| crystal | symmetry | system | measured | functional | remark | result |
|---|---|---|---|---|---|---|
| α-cristobalite SiO₂(101) at a single-silanol coverage of 4.9 groups/nm² | - | etch step (*O)3HfF + HF(g) + H2O(g) → (*O)2HfF2···*OH + H2O(g) (HF adding across the Hf-O back bond, with H2O as the proton's relay; Hf in place of the reacting Si atom), in-plane cell area of 1.63 nm² | - | r2SCAN+rVV10 | this method missed its lab check on barriers; a better way to the gas may need less; no saddle was found | overall barrier (largest rise from any state to a later one, desorption included) 0.88 eV |
| 4H-SiC (P63mc) with a substitutional N concentration of 3.0×10²¹/cm³ (6.25% of C lattice sites) | - | dopants: neutral and periodic, site: quasi-cubic, neighbors: 4 Si, lattice: undoped r2SCAN, site symmetry: 3m, SOC: off | - | r2SCAN | not checked against measurements; another form is close in energy, and other methods may prefer it | Fermi level above the conduction band edge (undoped host with as many electrons in rigid bands) 0.545 eV; density of states at the Fermi level (undoped host with as many electrons in rigid bands) 1.1e+22 per eV per cm³ |
| Cu(111) (clean surface) | - | C atom (bonded to 3 H and In; one of 3 alike) of intact adsorbed InMe3, coverage = 1.14/nm2 | - | r2SCAN ΔSCF on r2SCAN+rVV10 geometries | not checked against measurements; at best metastable, as a reacted form is lower | core-level C 1s binding-energy shift (relative to C bonded to 3 H and In in gaseous InMe3, after adding the adsorbate-free surface's work function) -1.92 eV; initial-state part of the C 1s shift (relative to C bonded to 3 H and In in gaseous InMe3, after adding the adsorbate-free surface's work function) 0.45 eV; final-state (screening) part of the C 1s shift (relative to C bonded to 3 H and In in gaseous InMe3, after adding the adsorbate-free surface's work function) -2.37 eV |
| (La, V) co-doped rutile TiO₂ with 1 La and 1 V on Ti sites in 8 formula units | - | lowest-energy arrangement identified, zero stress, space group P1, ideal rutile cell setting with a ≤ b | - | LDA | not checked against measurements; the rutile cell is partly reconstructed | lattice constant a 4.781 Å; lattice constant b 4.801 Å; lattice constant c 3.051 Å; volume per formula unit 34.69 Å³; largest deviation of a cell angle from 90° 7.8 degrees |
| wurtzite AlN(0001) capacitor with Zr-terminated ZrB₂(0001) electrodes under short-circuit boundary conditions | - | 8 cation layers thick, AlB₂-type ZrB₂ strained to match the film, abrupt interfaces, single domain | - | LDA on r2SCAN+rVV10 geometries | not checked against measurements | out-of-plane electric field in the film (negative if it opposes the polarization) 11.7 MV/cm |
| gaseous SiCl2(OMe2) | - | name: dichloro(dimethyl ether)silicon | - | ωB97X-D3(BJ) | - | shortest Si-Cl distance (center to ligand) 2.117 Å; longest Si-Cl distance (center to ligand) 2.134 Å; Si-O distance 2.014 Å; Cl-Si-Cl angle 100 degrees; smallest Cl-Si-O angle 91 degrees; largest Cl-Si-O angle 93 degrees |
| gas-phase dissociative electron attachment e⁻ + MoCp2(NH2)2 → MoCp(NH2)2⁻ + Cp | - | - | - | ωB97M-V//ωB97X-D3(BJ) | not checked against measurements; a ground state's spin is unsure | thermochemical threshold energy at 0 K 1.84 eV |
| Rh₅Y | P6/mmm, #191 | - | a = 5.141, c = 4.294 Å (diffraction) | RPBE | the lattice has imaginary phonons at 295 K in one or more functionals | lattice constant a 5.258 Å; lattice constant c 4.3511 Å |
| amorphous InGaZnO_x (In/Ga/Zn molar ratio 2/1/3) | - | O atom (bonded to 2 In and 1 Ga; 2.61 Å from the defect) at interstitial H (charge -1; as H on metal; nearest metals Ga at 1.6 Å, Ga at 2.0 Å, Zn at 2.6 Å, Zn at 3.1 Å and In at 3.3 Å) | - | r2SCAN | not checked against measurements; a learned potential made the glass; usually not the lowest form at this charge; without the cell's charged background, about 0.2 eV higher per unit of positive charge; with the core hole its sign may differ | initial-state O 1s binding-energy shift (relative to its element's mean in the defect-free film) -0.44 eV; initial-state O 1s binding-energy shift (relative to the same atom without the defect) -0.15 eV |
| gaseous SbI2 | - | name: antimony diiodide | - | PBE0-D3(BJ)//ωB97X-D3(BJ) | not checked against measurements; probably a little low, as the bonds to iodine come out too short | vertical electron affinity 1.83 eV |
| amorphous InGaZnO_x (In/Ga/Zn molar ratio 2/1/1) | - | Zn atom (neighbours O at 1.94, 1.95, 2.05 and 2.27 Å; H at 1.67 Å; nearest metal In at 2.99 Å; 1.67 Å from the defect) at an O vacancy holding two H (charge +1; as two H on metals; the missing O was bonded to 1 In, 1 Ga and 2 Zn; nearest metals In at 1.8 Å, Zn at 2.2 Å, Zn at 2.2 Å, Ga at 2.3 Å and Zn at 3.5 Å) | - | r2SCAN | a learned potential made the glass; the structure isn't a minimum in HSE06; this form is never the stable one in HSE06 | net s spin on the atom (in its PAW sphere) -0.012 electrons; net p spin on the atom (in its PAW sphere) 0.010 electrons; net d spin on the atom (in its PAW sphere) 0.074 electrons |
| HfZrO₄ (hafnium zirconate) | Pc, #7 | Cu dopant on a Hf site, μ_tot(q = +1) = 4 μB, μ_tot(q = 0) = 3 μB | - | HISS | one charge is never the lowest (negative U); the same atoms are lower as another defect; the spin is unsure; the host also self-traps holes; such values missed their lab check | vertical photoionization energy (hole release from charge +1) 2.15 eV |
| iodine adatom layer on the silicon-terminated Mo₅Si₃(110) surface | - | A = 1.01 nm² | - | RPBE//rev-vdW-DF2 | not checked against measurements | mean formation energy per adsorbate (1.0 per nm², against I2(g)) -1.47 eV; mean formation energy per adsorbate (2.0 per nm², against I2(g)) -1.44 eV; mean formation energy per adsorbate (3.0 per nm², against I2(g)) -1.40 eV; mean formation energy per adsorbate (4.0 per nm², against I2(g)) -1.25 eV; mean formation energy per adsorbate (5.0 per nm², against I2(g)) -1.15 eV; mean formation energy per adsorbate (6.0 per nm², against I2(g)) -1.07 eV |
| V_O defect in a stack of a-ZrO₂ sandwiched between Pt(111) electrodes | - | interface 1, a-ZrO₂ side, 7.7 Å from the electrode's surface plane, site bonded to 4 Zr, 9.9×10¹³ /cm² | - | r2SCAN | one site in one model; the defect moves or rebonds away from this site; includes another atom's leaving its site | charge state at the electrode's Fermi level 2 e; number of Bader electrons that the electrode gains from the defect 0.73; shortest distance across the vacancy, Zr-Zr 3.30 Å |
| the aqueous cleavage of the Si-Si bond of Si(OH)3-SiH3 (a cluster model of silicon) by HF2⁻ | - | 4 further explicit waters, etchant at 1 mol/L, associative path | - | PBE0-D3(BJ)/SMD//B3LYP-D4 | this method missed its lab check; the change with temperature is unreliable | log10 of the Eyring rate per bond in s⁻¹ (80 °C, 1 mol/L of etchant) 3.9 |
| reaction Ru(cymene)(chd)* → Ru(cyclo[C(CH(CH3)2)CHCHC(CH2)CHCH])(chd)* + H* on Ru(0001) precovered with 5.7 NH per nm² | - | 1.59 nm² cell, chd: 1,3-cyclohexadiene, cymene: p-cymene | - | RPBE//rev-vdW-DF2 | it binds differently on the clean surface | energy of the transition state less that on the clean surface, both relative to the gas 0.88 eV |